Calculated properties

Q: What does DFT-HSE06 give for MgYAg2 (space group P4/mmm)?
A: The theoretical band gap is 0.0 eV.

Task: estimate the DFT-HSE06 result for YRh4P3 (space group P4/mmm) (on the lattice of CaRh4P3).
Answer: theoretical band gap 0.0 eV

Task: estimate the DFT-HSE06 result for tetragonal calcium tungstate (at 6 GPa).
Answer: theoretical band gap 5.8 eV

Q: What does B1WC give for Cd2SnTe2Se2 (space group P2) (at 6 GPa)?
A: The theoretical band gap is 0.9 eV.

Task: estimate the OFR2 result for LuPt2Si2 (space group I4/mmm).
Answer: theoretical band gap 0.0 eV

Task: estimate the DFT-HSE06 result for SnGe3C2 (space group P3m1) (-1.6% biaxial strain in the (0001) plane).
Answer: theoretical band gap 0.0 eV

Task: estimate the mBJ result for SnTiO3 (space group P21/m) (+1.2% biaxial strain in the (010) plane).
Answer: theoretical band gap 2.3 eV
Experimentally, unstrained SnTiO3 (R-3) has a band gap of 1.82 eV (powder, diffuse reflectance).

Q: What does DFT (LDA) give for Al2SeSCl2 (space group P-1)?
A: The theoretical band gap is 3.3 eV.

Q: What does HSE06+D3(BJ) give for Te2Se (space group P6_3mc)?
A: The theoretical band gap is 0.6 eV.

Task: estimate the WC result for VMo (space group Fd-3m).
Answer: theoretical band gap 0.0 eV

Task: estimate the DFT-r2SCAN result for PdInAgCu (space group P4mm).
Answer: theoretical band gap 0.0 eV

Q: What does DFT-HSE06 give for LaNiSi2 (space group R-3m) (on the lattice of SrNiSi2)?
A: The theoretical band gap is 0.0 eV.

Task: estimate the DFT-HSE06 result for TiTaNiAu (space group P4mm).
Answer: theoretical band gap 0.0 eV

Task: estimate the HISS result for Hf4AuSnN2 (space group P-6m2).
Answer: theoretical band gap 0.0 eV

Q: What does DFT-HSE06 give for WFe3Si2 (space group P4/mmm) (+1.5% uniaxial strain along [100], other dimensions held)?
A: The theoretical band gap is 0.0 eV.

Task: estimate the DFT-r2SCAN result for K3H2F (space group I4/mmm).
Answer: theoretical band gap 4.4 eV

Q: What does DD-r2SCANH give for CsLuGaF7 (space group Amm2)?
A: The theoretical band gap is 10.2 eV.

Q: What does DD-r2SCANH give for scheelite-type ScVO4 (space group I41/a) (+0.75% biaxial strain in the (001) plane)?
A: The theoretical band gap is 4.4 eV.
As measured, unstrained ScVO4 (I41/amd) has an optical gap of 3.49 eV (77 K, lowest band of the luminescence excitation spectrum).

Task: estimate the r2SCAN+rVV10 result for CaLa2PtO (space group P4/mmm).
Answer: theoretical band gap 0.0 eV

Task: estimate the rev-vdW-DF2 result for Nb6InBi (space group Pm-3).
Answer: theoretical band gap 0.0 eV

Task: estimate the rev-vdW-DF2 result for Au2Pd2SnSb (space group R3m) (on the lattice of Au2In2SnSb).
Answer: theoretical band gap 0.0 eV

Q: What does GFN1-xTB (tight binding) give for W2S3Se (space group Pm) (remark: doubtful: it relaxed to a cell whose proportions differ from the given one's by over 8%)?
A: The theoretical band gap is 1.7 eV.

Task: estimate the WC result for Ag2Li2SrP2 (space group R-3m).
Answer: theoretical band gap 0.3 eV

Task: estimate the r2SCAN+SOC result for CsTlCu2Br4 (space group I222).
Answer: theoretical band gap 2.4 eV

Q: What does MS-B86bl give for Pd7In (space group I4/mmm)?
A: The theoretical band gap is 0.0 eV.

Task: estimate the DFT-HSE06 result for Ag3WO3F3 (space group R3).
Answer: theoretical band gap 3.3 eV

Q: What does r2SCAN+D3(BJ) give for GeSnS3Te (space group P3m1) (-1% biaxial strain in the (0001) plane)?
A: The theoretical band gap is 0.0 eV.

Task: estimate the DFT-PBEsol result for Cu2B2S3Se (space group C2) (+2% biaxial strain in the (001) plane, other dimensions held).
Answer: theoretical band gap 1.5 eV

Task: estimate the rSCAN result for LaPdBi (space group F-43m).
Answer: theoretical band gap 0.4 eV
When it is measured, the band gap is 0.05 eV (polycrystal, Arrhenius slope of high-temperature resistivity).

Task: estimate the DFT-PBEsol result for HgCd3S3Te (space group R3m) (on the lattice of HgZn3S3Te).
Answer: theoretical band gap 0.0 eV

Task: estimate the HSE12s result for ZrTiRu (space group I4mm).
Answer: theoretical band gap 0.0 eV

Task: estimate the HSEsol result for ReNbB2 (space group Amm2).
Answer: theoretical band gap 0.0 eV